Computed values

Zr3TiS8 (space group R-3m), at 4 GPa by PET-OMAD-S+D3(BJ) (machine-learned potential) (remark: without LO-TO splitting) => top zone-centre optical mode 366 cm⁻¹
Ga4Al3PAs6 (space group R3m) by r²SCAN (remark: without LO-TO splitting) => top zone-centre optical mode 410 cm⁻¹
ZrV2S4Se2 (space group P-3m1), -2.25% biaxial strain parallel to (0001) by r2SCAN+rVV10 (remark: without LO-TO splitting) => top zone-centre optical mode 398 cm⁻¹
SnCo3Ge2 (space group P6/mmm) by PBEsol (remark: without LO-TO splitting) => top zone-centre optical mode 321 cm⁻¹
Sr2PtZn3 (space group R-3m) by HSE06 (remark: without LO-TO splitting) => top zone-centre optical mode 147 cm⁻¹
Y2CN2O2 (space group P-3m1), +1.5% biaxial strain parallel to (0001) by PBEsol (remark: without LO-TO splitting) => top zone-centre optical mode 2123 cm⁻¹
InGa5Al2P8 (space group R3m) by r²SCAN (remark: without LO-TO splitting) => top zone-centre optical mode 468 cm⁻¹
ScNbO4 (space group P2/c), in the unit cell of AlNbO4 by PBEsol (remark: without LO-TO splitting) => top zone-centre optical mode 883 cm⁻¹
Pt3Ni2Cd (space group P4/mmm) by r²SCAN (remark: doubtful; without LO-TO splitting) => top zone-centre optical mode 238 cm⁻¹
Gd5In (space group P4/mmm) by PBEsol (remark: without LO-TO splitting) => top zone-centre optical mode 121 cm⁻¹
CdZn3Se2Te2 (space group R3m) by HSE06 (remark: without LO-TO splitting) => top zone-centre optical mode 222 cm⁻¹
LiIn5 (space group P4/mmm) by HSE06 (remark: doubtful: it relaxed to a cell whose proportions differ from the given one's by over 8%; without LO-TO splitting) => top zone-centre optical mode 276 cm⁻¹
NbAs2 (space group P6422) by PBEsol (remark: without LO-TO splitting) => top zone-centre optical mode 206 cm⁻¹ [expt.: NbAs2 (monoclinic, C2/m): highest zone-centre phonon = 300 cm⁻¹ (single crystal, 10 K, polarized Raman scattering)]
cubic HgTe (space group F-43m), +2.4% biaxial strain parallel to (001) by PBEsol (remark: without LO-TO splitting) => top zone-centre optical mode 107 cm⁻¹ [expt.: HgTe (zinc blende, F-43m): highest zone-centre phonon = 116 cm⁻¹ (film, 1.5 K, resonant Raman scattering)]
NbPt2 (space group Immm), applied [100]–[001] shear of +3% by HSE06 (remark: without LO-TO splitting) => top zone-centre optical mode 200 cm⁻¹
Ga3AlPAs3 (space group P3m1), +2% (0001) biaxial strain, out-of-plane dimension fixed by GFN1-xTB (tight binding) (remark: without LO-TO splitting) => top zone-centre optical mode 325 cm⁻¹
BaSrCdBr6 (space group Imm2) by PET-MAD-S 1.6 (machine-learned potential) (remark: without LO-TO splitting) => top zone-centre optical mode 150 cm⁻¹
Mn4TlAl (space group Cmmm) by r²SCAN (remark: without LO-TO splitting) => top zone-centre optical mode 348 cm⁻¹
GaPSSe3 (space group P1) by AM05 (remark: without LO-TO splitting) => top zone-centre optical mode 507 cm⁻¹
BaHfAs2 (space group R-3m) by HSE06 (remark: without LO-TO splitting) => top zone-centre optical mode 197 cm⁻¹
HgPbSe2 (space group Cm), at 4 GPa by r²SCAN (remark: without LO-TO splitting) => top zone-centre optical mode 238 cm⁻¹
FeGa2Te4 (space group P-42m) by PBEsol (remark: not the ground state; without LO-TO splitting) => top zone-centre optical mode 229 cm⁻¹
Pb3Zr2HfO9 (space group P3m1) by PBEsol (remark: without LO-TO splitting) => top zone-centre optical mode 776 cm⁻¹
Pb4Se2STe (space group Cm), +1% uniaxial strain parallel to [001] by PBEsol (remark: without LO-TO splitting) => top zone-centre optical mode 172 cm⁻¹
SbS (space group P-3m1), applied [11-20]–[0001] shear of +0.75% by r2SCAN+D3(BJ) (remark: without LO-TO splitting) => top zone-centre optical mode 279 cm⁻¹
BaSr3O4 (space group Pm-3m), +2% (001) biaxial strain, out-of-plane dimension fixed by PBEsol (remark: without LO-TO splitting) => top zone-centre optical mode 293 cm⁻¹
ScZrRhCu (space group F-43m), +1.5% biaxial strain parallel to (001) by r²SCAN (remark: without LO-TO splitting) => top zone-centre optical mode 241 cm⁻¹
VCr2Rh9 (space group P-3m1) by r²SCAN (remark: without LO-TO splitting) => top zone-centre optical mode 267 cm⁻¹
SrPt3P (space group I4mm) by PBEsol (remark: without LO-TO splitting) => top zone-centre optical mode 407 cm⁻¹
Li2GeSe3 (space group Imm2) by HSE06 (remark: without LO-TO splitting) => top zone-centre optical mode 360 cm⁻¹
TiNb2Al9 (space group Fmmm), at 2.5 GPa by PET-OMat-S (machine-learned potential) (remark: without LO-TO splitting) => top zone-centre optical mode 387 cm⁻¹
Cd2Si2PSbAs2 (space group C2), +1% uniaxial strain parallel to [010] by r²SCAN (remark: without LO-TO splitting) => top zone-centre optical mode 446 cm⁻¹